DFT-r2SCAN gives BaCuCoF7 (space group C2) a net magnetic moment of 0.00 μB/atom.
PBE+D3(BJ) predicts that ordered W0.5Mo0.5S2 (space group No. 6) (ε_biax = +0.5% in the (001) plane) has a lowest optical phonon at the zone centre (negative if imaginary) of 147.2 cm⁻¹, a mean electronic relative permittivity of 12.49 and a long-wavelength refractive index (mean over directions) of 3.534.
MACE-MPA-0 (machine-learned potential) predicts that BiSbSe3 (space group No. 160) (remark: doubtful: it relaxed to a cell whose proportions differ from the given one's by over 8%) has a volume of 26.8 Å³/atom.
DFT-PBE predicts that Sc2Pb (space group No. 194) has a formation energy of -0.35 eV/atom.
DFT-r2SCAN predicts that Ag3AsSe3 (space group No. 161) (at 1.5 GPa) has a change in volume of -4.631 %.
revPBE gives ZrN (space group No. 225) (lattice parameters set to NbN values) a bulk modulus of 388 GPa. When unstrained ZrN (Fm-3m) is measured, the bulk modulus is 248 GPa.
TPSS gives LiLa2RuO6 (space group No. 14) (ε_biax = -2.25% in the (010) plane) a hole mass (harmonic mean over directions) of 2.206 m_e and a largest spin moment on one atom of 1.905 μB. In experiments on unstrained LiLa2RuO6 (P21/c), the ordered moment is 2.2 μB (powder, for Ru, neutron diffraction).
r²SCAN+D3(BJ) predicts that Sn2PbSi (space group R3m) (+1% uniaxial strain along [0001]) has a density of states within about 0.2 eV of the Fermi level of 0.095 states/eV per atom.